DFT results

TmMn6Sn6 [P6/mmm]; r²SCAN+DMFT at 600 K with a fixed double counting, paramagnetic, with an assumed rate for phonons; DMFT-calculated specific electrical resistance at 600 K 228 μΩ-cm
CuAuS [Cmcm, orthorhombic]; r2SCAN meta-GGA; compression modulus 69 GPa
Zn₂VN₃ [Cmc2₁, orthorhombic]; r2SCAN meta-GGA; static ε_r 16
BaAgIn6 [P4/mmm]; r2SCAN meta-GGA; calculated VBM–CBM gap 0.0 eV
ZrCuSiAs-type LaZnAsO [P4/nmm, tetragonal]; HSE06 hybrid DFT; calculated minimum direct band gap 1.35 eV; density 6.41 g/cm3; energy above the lowest-energy combination of other phases -119 meV atom⁻¹; vs experiment: band gap 1.5 eV (tetragonal ZrCuSiAs-type, quoted from earlier work)
AgRhS₂ [P2₁/m, monoclinic]; r²SCAN+rVV10; density 5.99 g/cm3; energy above the lowest-energy combination of other phases -5 meV atom⁻¹; E_coh per atom 4.24 eV per atom
CrV(P₂O₇)₂ [P1, triclinic]; r²SCAN+U (remark: the magnetic order is undecided); site magnetic moment (max.) 2.41 μ_B; magnetization 0.14 T; E(lowest non-FM order) − E(FM) 1 meV per magnetic atom
MgFeCo [Imma, orthorhombic], (103) facet; r2SCAN meta-GGA; E_vac − E_F 4.0 eV
CuTaO3 [C2/m]; r²SCAN+U; four-phonon scattering fraction for heat-carrying modes at room temperature from the Boltzmann transport equation with r2SCAN+U 19.7 %
PdCd [P4/mmm, tetragonal]; phonons alone in r²SCAN, at 300 K; electronic mean free path ℓ at room temperature from r²SCAN, with any spin–orbit coupling correction included 38.0 nm; ρ_ph(300 K) from r2SCAN with any SOC correction 3.27 μΩ-cm
ordered MgSn₀.₅Si₀.₅N₂ [I-42m, tetragonal]; HSE06 hybrid DFT; calculated VBM–CBM gap 2.7 eV
NaCa2OsO6 [P21], gap: HSE06, wavelength: 365, period: 100, width: 30, height: 150; r²SCAN, with independent particles; index of refraction of the film at 365 nm 1.83; imaginary refractive index k of the film at 365 nm 1.77